AsCu3S4 (#215), (001) plane strained biaxially by +2.4%; HSE (remark: doubtful); theoretical Eg 0.3 eV [measured: unstrained AsCu3S4 (phase not stated): band gap = 1.24 eV (298 K)]
Cl6Li2RbY (#148), at 6 GPa; LDA; theoretical Eg 4.9 eV
Ca3CdO4 (#47), (001) plane strained biaxially by -1%; DD-r2SCANH; theoretical Eg 4.9 eV
ClHSZr (#160), +1.2% strain applied along the [1-100] axis; rVV10; theoretical Eg 2.0 eV
CaNPt (#131); HSE; theoretical Eg 0.0 eV
O7TaTi3 (#20); PBEsol+U; theoretical Eg 0.0 eV
CaCu2Ga2La (#164); r2SCAN+D3(BJ)+SOC; theoretical Eg 0.0 eV
Al2MoPt (#123), (001) plane strained biaxially by -1%; r2SCAN-L; theoretical Eg 0.0 eV
CaGeMg (#129); r²SCAN; theoretical Eg 0.4 eV
Cd3S3SeSn (#160); HSE (remark: doubtful); theoretical Eg 0.4 eV
Al2GaN3 (#44), +0.75% strain applied along the [001] axis; LDA; theoretical Eg 3.2 eV [measured: Al2GaN3 (alloy, P63mc): band gap = 4.87 eV (film, optical transmittance and reflectance)]
Ag2AuNb (#139); PBEsol+SOC; theoretical Eg 0.0 eV